{"compound": "tetragonal BaY2Te4", "space_group": "No. 122", "method": "r2SCAN+rVV10", "bulk modulus [GPa]": 9}
{"compound": "rhombohedral TlIn3Ge4O14", "space_group": "No. 166", "method": "HSE06", "theoretical least direct gap [eV]": 2.55, "theoretical band gap with spin-orbit coupling [eV]": 2.48}
{"compound": "rhombohedral Ge17P6Te3", "space_group": "No. 167", "method": "r2SCAN+rVV10", "density [g/cm³]": 5.38, "cohesive energy [eV/atom]": 3.71}
{"compound": "β-NaAlO2", "method": "HSE06", "energy of formation [eV/atom]": -2.7, "measured": "formation enthalpy -1135.1 kJ/mol (298 K)"}
{"compound": "monoclinic ZnBeAlPN4", "space_group": "No. 14", "method": "r2SCAN", "energy of formation [eV/atom]": -1.0}
{"compound": "orthorhombic LiInS2", "method": "r2SCAN+rVV10", "volume [Å³/atom]": 23, "measured": "volume 22.43 Å³/atom (diffraction)"}
{"compound": "Mn2SnO6", "space_group": "P-31m", "method": "r2SCAN", "shear modulus [GPa]": 124, "Young's modulus [GPa]": 314}
{"compound": "tetragonal La2Y2O4TeF2", "space_group": "No. 139", "method": "r2SCAN", "bulk modulus [GPa]": 97}
{"compound": "triclinic GdAg24Al7F48", "space_group": "No. 2", "method": "r2SCAN", "shear modulus [GPa]": 10, "Young's modulus [GPa]": 30}
{"compound": "monoclinic CeZr3C2N2", "space_group": "No. 11", "method": "r2SCAN", "bulk modulus [GPa]": 211}
{"compound": "orthorhombic Li3BiZn2O6", "space_group": "No. 70", "system": "neutral Vac_O center, O-rich", "method": "r2SCAN+rVV10", "defect formation energy [eV]": 2.3}
{"compound": "cubic Rb2Pb2O3", "space_group": "No. 199", "method": "r2SCAN", "shear modulus [GPa]": 12, "Young's modulus [GPa]": 32}
{"compound": "orthorhombic Rb2HgH4", "space_group": "No. 70", "method": "r2SCAN", "energy of formation [eV/atom]": -0.1}
{"compound": "tetragonal Ag3SbO4", "space_group": "No. 76", "system": "no spin", "method": "r2SCAN", "theoretical least direct gap [eV]": 0.55}
{"compound": "monoclinic BiGa(BO3)2", "space_group": "No. 5", "method": "r2SCAN+rVV10", "energy of formation [eV/atom]": -2.2}
{"compound": "trigonal MgZn2Cl6", "space_group": "No. 162", "method": "r2SCAN+rVV10", "density [g/cm³]": 3.18, "energy above competing phases [meV/atom]": 14, "cohesive energy [eV/atom]": 3.13}
{"compound": "tetragonal TaSiAs", "space_group": "No. 129", "method": "r2SCAN", "bulk modulus [GPa]": 169}
{"compound": "Pt2Nb11N10", "space_group": "R3m", "method": "r2SCAN", "volume [Å³/atom]": 12}
{"compound": "tetragonal CsKAl6O4N4", "space_group": "No. 113", "method": "r2SCAN+rVV10", "energy of formation [eV/atom]": -2.1}
{"compound": "orthorhombic CsSc4Se6", "space_group": "No. 25", "method": "r2SCAN", "density [g/cm³]": 4.20, "energy above competing phases [meV/atom]": 22, "cohesive energy [eV/atom]": 4.82, "states at Fermi level [per eV per atom]": 0.32}
{"compound": "CuMnS2", "space_group": "Cm", "method": "r2SCAN", "volume [Å³/atom]": 17}
{"compound": "Y4SbTe4", "space_group": "I4/m", "system": "(001) surface, slab: large", "method": "r2SCAN", "adsorption energy of H by r2SCAN [eV]": 0.30, "adsorption energy of N by r2SCAN [eV]": 0.13, "adsorption energy of H less that of N by r2SCAN [eV]": 0.17}
{"compound": "monoclinic Ca7Mn16BeAs16", "space_group": "No. 8", "method": "r2SCAN", "density [g/cm³]": 4.60, "energy above competing phases [meV/atom]": 35, "cohesive energy [eV/atom]": 3.71}
{"compound": "hexagonal Fe3GaTe2", "space_group": "No. 194", "method": "r2SCAN", "shear modulus [GPa]": 17, "Young's modulus [GPa]": 44}